Task: estimate the DFT (PBEsol) result for α-alane (aluminum hydride) (at a pressure of 3 GPa).
Answer: lattice parameter a 4.221 Å, c-axis lattice parameter 11.63 Å, density 1.666 g/cm³, avg. NN distance rNN 1.712 Å, shortest center-to-vertex distance in the Al coordination polyhedron 1.712 Å and longest center-to-vertex distance in the Al coordination polyhedron 1.712 Å
As measured, AlH3 (R-3c) at ambient pressure has a density of 1.48 g/cm³. As measured, AlH3 (α, R-3c) at ambient pressure has a = 4.449, c = 11.804 Å.

Task: estimate the DFT (r2SCAN) result for cubic perovskite cesium cadmium chloride (at a pressure of 0.5 GPa).
Answer: lattice parameter a 5.236 Å, density 4.068 g/cm³, avg. NN distance rNN 2.835 Å, shortest center-to-vertex distance in the Cl coordination polyhedron 2.618 Å, longest center-to-vertex distance in the Cl coordination polyhedron 2.618 Å and volume change -1.325 %
Measurements on CsCdCl3 (P63/mmc) at ambient pressure find a density of 3.96 g/cm³ (single crystal, measured density). Measurements on CsCdCl3 (Pm-3m) at ambient pressure find a = 5.2 Å (diffraction).

Q: What does DFT (PBEsol) give for RbLaO2 (space group R-3m)?
A: The lattice parameter a is 3.711 Å, the c-axis lattice parameter is 19.41 Å, the density is 5.518 g/cm³, the avg. NN distance rNN is 2.576 Å, the shortest center-to-vertex distance in the O coordination polyhedron is 2.445 Å and the longest center-to-vertex distance in the O coordination polyhedron is 2.445 Å.
When it is measured, a = 3.739, c = 19.64 Å (diffraction).

Q: What does DFT (PBEsol) give for Na2Au (space group I4/mcm)?
A: The lattice parameter a is 7.280 Å, the c-axis lattice parameter is 5.560 Å, the density is 5.475 g/cm³ and the avg. NN distance rNN is 2.949 Å.
Measurements on it find a = 7.4, c = 5.51 Å (CuAl2 type (C16)).

Task: estimate the DFT (r2SCAN) result for tetragonal platinum(II) sulfide (at a pressure of 8 GPa).
Answer: lattice parameter a 3.407 Å, c-axis lattice parameter 6.106 Å, density 10.64 g/cm³, avg. NN distance rNN 2.287 Å, shortest center-to-vertex distance in the Pt coordination polyhedron 2.287 Å and longest center-to-vertex distance in the Pt coordination polyhedron 2.287 Å
In the lab, PtS (cooperite, P42/mmc) at ambient pressure shows a density of 10.254 g/cm³ (X-ray). In the lab, PtS (tetragonal, P42/mmc) at ambient pressure shows a = 3.47, c = 6.109 Å.

Task: estimate the PBE+D3(BJ) result for 2H-tin disulfide.
Answer: lattice parameter a 3.673 Å, c-axis lattice parameter 5.793 Å, density 4.486 g/cm³, avg. NN distance rNN 2.586 Å, shortest center-to-vertex distance in the S coordination polyhedron 2.586 Å and longest center-to-vertex distance in the S coordination polyhedron 2.586 Å
In the lab, SnS2 (P-3m1) shows a = 3.648, c = 5.899 Å (hexagonal) and a density of 4.6 g/cm³ (specific gravity relative to water).

Task: estimate the DFT (r2SCAN) result for AlB2-type ZrB2 (space group P6/mmm).
Answer: lattice parameter a 3.168 Å, c-axis lattice parameter 3.551 Å, density 6.073 g/cm³ and avg. NN distance rNN 2.069 Å
In experiments on ZrB2 (P6/mmm), a = 3.17, c = 3.53 Å and the density is 6.2 g/cm³.

Q: What does DFT (PBEsol) give for CdZn2Se2Te (space group P3m1)?
A: The lattice parameter a is 4.192 Å, the c-axis lattice parameter is 10.29 Å, the density is 5.604 g/cm³ and the avg. NN distance rNN is 2.493 Å.

Task: estimate the DFT (r2SCAN) result for In2AlAsSb2 (space group I-4m2).
Answer: lattice parameter a 4.439 Å, c-axis lattice parameter 18.87 Å, density 5.138 g/cm³ and avg. NN distance rNN 2.677 Å

Task: estimate the DFT (PBEsol) result for HfZrCN (space group P3m1).
Answer: lattice parameter a 3.189 Å, c-axis lattice parameter 5.481 Å, density 10.17 g/cm³ and avg. NN distance rNN 2.285 Å

Task: estimate the DFT (PBEsol) result for CaTl (space group R-3m).
Answer: lattice parameter a 5.396 Å, c-axis lattice parameter 6.606 Å, density 7.310 g/cm³, avg. NN distance rNN 3.303 Å and mean Tl–neighbor distance (8 nearest neighbors) 3.304 Å

Task: estimate the DFT (PBEsol) result for cubic cadmium selenide (space group F-43m) (at a pressure of 3 GPa).
Answer: lattice parameter a 5.988 Å, density 5.920 g/cm³, avg. NN distance rNN 2.593 Å, shortest center-to-vertex distance in the Se coordination polyhedron 2.593 Å, longest center-to-vertex distance in the Se coordination polyhedron 2.593 Å and volume change -4.939 %
Measurements on CdSe (zincblende, F-43m) at ambient pressure find a density of 5.7 g/cm³ (300 K). Measurements on CdSe (β (cubic), F-43m) at ambient pressure find a = 6.05 Å.

Task: estimate the DFT (PBEsol) result for KLiSe (space group P4/nmm) (+0.75% equibiaxial strain in (110)).
Answer: lattice parameter a 4.466 Å, c-axis lattice parameter 7.241 Å, density 2.874 g/cm³, avg. NN distance rNN 2.863 Å, shortest center-to-vertex distance in the K coordination polyhedron 3.311 Å and longest center-to-vertex distance in the K coordination polyhedron 3.380 Å
Experiment gives unstrained KLiSe (P4/nmm) a = 4.517, c = 7.241 Å (diffraction).

Q: What does DFT (PBEsol) give for cubic lanthanum dihydride?
A: The lattice parameter a is 5.592 Å, the density is 5.354 g/cm³ and the avg. NN distance rNN is 2.421 Å.
Experimentally, it has a = 5.663 Å (cubic, 0 K) and a density of 5120 kg/m³.

Q: What does DFT (r2SCAN) give for GeSiO4 (space group I-4)?
A: The lattice parameter a is 4.968 Å, the c-axis lattice parameter is 7.455 Å, the density is 2.973 g/cm³ and the avg. NN distance rNN is 1.641 Å.

Q: What does DFT (PBEsol) give for BeZnSeTe (space group P3m1) (-1.5% equibiaxial strain in (0001))?
A: The lattice parameter a is 3.906 Å, the c-axis lattice parameter is 6.571 Å, the density is 5.373 g/cm³, the avg. NN distance rNN is 2.319 Å, the shortest center-to-vertex distance in the Be coordination polyhedron is 2.220 Å and the longest center-to-vertex distance in the Be coordination polyhedron is 2.411 Å.

Task: estimate the DFT (PBEsol) result for fluorite-type strontium chloride.
Answer: lattice parameter a 6.902 Å, density 3.203 g/cm³, avg. NN distance rNN 2.989 Å, shortest center-to-vertex distance in the Cl coordination polyhedron 2.989 Å and longest center-to-vertex distance in the Cl coordination polyhedron 2.989 Å
Experimentally, it has a = 6.98 Å (C1 (fluorite or antifluorite type)) and a density of 3.094 g/cm³.

Task: estimate the DFT (PBEsol) result for ZB indium phosphide (at a pressure of 1 GPa).
Answer: lattice parameter a 5.846 Å, density 4.848 g/cm³, avg. NN distance rNN 2.531 Å, shortest center-to-vertex distance in the P coordination polyhedron 2.531 Å, longest center-to-vertex distance in the P coordination polyhedron 2.531 Å and volume change -1.420 %
In the lab, InP (cubic -43m, F-43m) at ambient pressure shows a density of 4787 kg/m³. In the lab, InP (zincblende, F-43m) at ambient pressure shows a = 5.867 Å (298 K).

Task: estimate the DFT (r2SCAN) result for Sc2InAlN4 (space group Cmmm).
Answer: lattice parameter a 6.297 Å, length of lattice vector b 8.931 Å, c-axis lattice parameter 3.129 Å, density 5.430 g/cm³ and avg. NN distance rNN 2.174 Å

Q: What does DFT (PBEsol) give for B2NP (space group I-42d) (+1.5% biaxial strain in the (110) plane)?
A: The lattice parameter a is 4.128 Å, the c-axis lattice parameter is 8.192 Å, the density is 3.170 g/cm³, the avg. NN distance rNN is 1.713 Å, the shortest center-to-vertex distance in the N coordination polyhedron is 1.639 Å and the longest center-to-vertex distance in the N coordination polyhedron is 1.654 Å.

Task: estimate the DFT (PBEsol) result for AlBN2 (space group R3m) (+3% equibiaxial strain in (0001)).
Answer: lattice parameter a 2.929 Å, c-axis lattice parameter 27.76 Å, density 3.179 g/cm³, avg. NN distance rNN 1.669 Å, shortest center-to-vertex distance in the N coordination polyhedron 1.516 Å and longest center-to-vertex distance in the N coordination polyhedron 1.884 Å

Q: What does DFT (r2SCAN) give for SnSi5 (space group I-4m2) (+1.5% biaxial strain in the (001) plane)?
A: The lattice parameter a is 4.030 Å, the c-axis lattice parameter is 16.75 Å, the density is 3.164 g/cm³, the avg. NN distance rNN is 2.424 Å, the shortest center-to-vertex distance in the Si coordination polyhedron is 2.395 Å and the longest center-to-vertex distance in the Si coordination polyhedron is 2.561 Å.

Task: estimate the DFT (PBEsol) result for cadmium oxide (space group Fm-3m) (at a pressure of 4 GPa).
Answer: lattice parameter a 4.667 Å, density 8.391 g/cm³, avg. NN distance rNN 2.333 Å, shortest center-to-vertex distance in the Cd coordination polyhedron 2.333 Å, longest center-to-vertex distance in the Cd coordination polyhedron 2.333 Å and volume change -2.537 %
As measured, CdO (cubic, Fm-3m) at ambient pressure has a = 4.695 Å. As measured, CdO (halite, Fm-3m) at ambient pressure has a density of 8.27 g/cm³ (calculated from molar volume).

Q: What does DFT (PBEsol) give for BaGaGeH (space group P3m1)?
A: The lattice parameter a is 4.309 Å, the c-axis lattice parameter is 5.080 Å, the density is 5.706 g/cm³ and the avg. NN distance rNN is 2.138 Å.
Experiment gives it a = 4.334, c = 5.189 Å (diffraction).